Calculations on B1 N2 Sc1 [P4/mmm, #123] with PBE yield a mean carrier speed at the Fermi energy of 4.546 10⁵ m/s, a GH of 124.1 GPa, a Hill-averaged Young's modulus of 308.6 GPa, an elastic stiffness constant C11 of 434.3 GPa, an elastic stiffness constant C12 of 39.59 GPa and an elastic stiffness constant C13 of 132.0 GPa.

Calculations on Fe1 La4 Ru3 Si4 [I-42m, #121] with PBE yield a D(E) averaged from about 0.4 eV below to about 0.4 eV above EF of 0.705 states/eV per atom.

Calculations on ordered Sr0.5Ca0.5FeO3 [P4/mmm, #123] with PBEsol yield a D(E) averaged from about 0.2 eV below to about 0.2 eV above EF of 0.201 states/eV per atom, a degree of spin polarisation around EF of -26.08 % and a largest local magnetic moment (spin contribution) of 2.930 μB.

With rev-vdW-DF2, we obtain for CdCl2-type CoCl2 [R-3m, #166] (-0.75% biaxial strain parallel to (0001)) an εzz (z normal to the (0001) plane) of 0.490 %.

With AM05, we obtain for HfGeSi2O8 [Imm2] (-1% biaxial strain in the (001) plane) a mh* (harmonic average over directions) of 1.511 m₀.

Calculations on Lu2 O6 Sn1 Sr1 [R32, #155] with PW91 yield an effective mass of electrons of 0.34 m₀.

In the lab, Zr0.5Ti0.5O2 (alloy, Pbcn) shows a band gap of 3.65 eV (diffuse reflectance at room temperature). Calculations on ordered Zr0.5Ti0.5O2 [I-4m2, #119] with PBE0 yield a calculated direct gap Eg,dir of 4.814 eV.

With PET-OMAD-S (machine-learned potential), we obtain for SiGe [P63/mmc] a B0 of 82 GPa.

Calculations on Li1 O6 Sb1 Zr2 [C2/m, #12] with MACE-MPA-0 (machine-learned potential) (remark: without LO-TO splitting) yield a highest phonon wavenumber at q = 0 (without LO–TO splitting) of 754 1/cm.

With rSCAN, we obtain for Ba2 Nb1 O6 Sc1 [Pmm2, #25] (remark: doubtful) a mh* (harmonic average over directions) of 1.689 m₀.

Measurements on unstrained CdTe (F-43m) find a highest zone-centre phonon of 141 cm⁻¹ (Raman scattering). With LDA, we obtain for zinc-blende CdTe (+1.5% biaxial strain parallel to (001)) (remark: without LO-TO splitting) a highest phonon wavenumber at q = 0 (without LO–TO splitting) of 149 1/cm.

Calculations on Mo1 Re1 S2 Se2 [P-6m2, #187] (at 6 GPa) with PBEsol (remark: doubtful: the cells may be in different spin or electronic states, so their differences needn't come from the stated change) yield a Fermi-level density of states of 0.712 states/eV per atom.

With LDA, we obtain for Sn1 Te2 [Fd-3m, #227] (-3% biaxial strain parallel to (001)) a D(E) averaged from about 0.4 eV below to about 0.4 eV above EF of 0.614 states/eV per atom and a mean in-plane stress (negative in compression) of -1.614 GPa.

With PBE, we obtain for CuPt-ordered Ga0.5Al0.5As [R3m, #160] ([0001] axis strained uniaxially by +1.5%) an energy difference ΔE with respect to the unstrained lattice of 1.955 meV atom⁻¹ and a uniaxial stress (+ tensile, − compressive) of 1.779 GPa.

Calculations on gamma-Nb4N3 (-3.6% biaxial strain parallel to (001)) with PET-OMat-S (machine-learned potential) yield an energy difference ΔE with respect to the unstrained lattice of 70.85 meV atom⁻¹ and a mean in-plane stress (negative in compression) of -27.84 GPa.

Calculations on N2 Nb1 V1 [P-6, #174] with LDA (remark: doubtful: it includes the strain energy of another functional's geometry) yield an E_f of -1.52 eV atom⁻¹.

With GW (G0W0 from PBE), we obtain for Al2PAs [Pmn21] (-0.8% biaxial strain in the (001) plane) a calculated direct gap Eg,dir of 2.442 eV.

With PBEsol, we obtain for Hg1 Pb1 S1 Se1 [Pmm2, #25] (at 3 GPa) a D(E) averaged from about 0.2 eV below to about 0.2 eV above EF of 0.222 states/eV per atom and a mean carrier speed at the Fermi energy of 7.714 10⁵ m/s.

Calculations on O8 Ru1 Ta3 [R-3, #148] with vdW-DF2 yield a V/N of 11.4 Å^3/atom.

In the lab, Al1 Ga2 N3 (alloy, P63mc) shows a band gap of 4.09 eV (film, photoluminescence peak). With r2SCAN, we obtain for Al1 Ga2 N3 [Immm, #71] ([001] axis strained uniaxially by +0.5%) a calculated band gap of 1.91 eV.

Experiment gives unstrained Fe1.5Co1.5Si (alloy, Fm-3m) a saturation moment per atom of 1.405 μB (1.8 K, SQUID magnetometry). Calculations on Co3 Fe3 Si2 [R3m, #160] (-4.5% (0001) biaxial strain, out-of-plane dimension fixed) with WC yield a magnetic moment per atom of 1.22 Bohr magnetons per atom.

Calculations on Au3 In2 [C2/m, #12] with PBEsol yield a ρ of 14.06 g/cm3, a mean nearest-neighbour distance of 2.766 Å, a lattice parameter along the a axis of 9.272 Å, a b-axis lattice constant of 3.659 Å, a length of lattice vector c of 6.726 Å and a β (conventional cell) of 121.8 °.

Calculations on C1 Si5 [P3m1, #156] with PBE yield a D(E) averaged from about 0.2 eV below to about 0.2 eV above EF of 0.100 states/eV per atom, a GH of 62.18 GPa, a Hill-averaged Young's modulus of 154.0 GPa, an elastic stiffness constant C11 of 162.6 GPa, an elastic stiffness constant C12 of 50.69 GPa and an elastic stiffness constant C13 of 54.48 GPa.

With optB88-vdW, we obtain for Ge3 Si2 Sn1 [Imm2, #44] (under uniaxial strain of +1% in the [001] direction, other dimensions fixed) an energy difference ΔE with respect to the unstrained lattice of 0.764 meV atom⁻¹ and a uniaxial stress (+ tensile, − compressive) of 0.972 GPa.

Calculations on HgZn2O3 [Cm] with PBE yield a calculated band gap of 0.00 eV.

Calculations on a sheet of TiSnSe4 (-0.75% biaxial strain in its plane) with PBEsol (remark: without LO-TO splitting) yield a highest phonon wavenumber at q = 0 (without LO–TO splitting) of 275 1/cm.

With PBE, we obtain for C3 In1 V4 [P63/mmc, #194] (+3% biaxial strain parallel to (0001)) a V/N of 11.6 Å^3/atom.

With PBEsol, we obtain for Al1 Ga1 In1 N3 [Cc, #9] (+2.4% biaxial strain parallel to (100)) an energy difference ΔE with respect to the unstrained lattice of 13.68 meV atom⁻¹ and a mean in-plane stress (negative in compression) of 7.737 GPa.

With PBEsol, we obtain for CuSnF6 [P-1] a lattice parameter along the a axis of 5.104 Å, a b-axis lattice constant of 5.197 Å, a length of lattice vector c of 5.410 Å, a ρ of 4.527 g/cm3 and a mean nearest-neighbour distance of 1.931 Å.

Calculations on Li5 Sb1 [R32, #155] (+1.6% biaxial strain parallel to (0001)) with r2SCAN yield a D(E) averaged from about 0.2 eV below to about 0.2 eV above EF of 0.366 states/eV per atom.

With PET-OMat-S (machine-learned potential), we obtain for Al1 As3 Ga6 Sb4 [R3m, #160] (remark: without LO-TO splitting) a highest phonon wavenumber at q = 0 (without LO–TO splitting) of 349 1/cm.

With PBE, we obtain for Ge1 S6 Si1 Sn1 [Cc, #9] a smallest first-neighbour distance of silicon of 2.133 Å and a longest Si–X distance (X = first-shell neighbor) of 2.179 Å.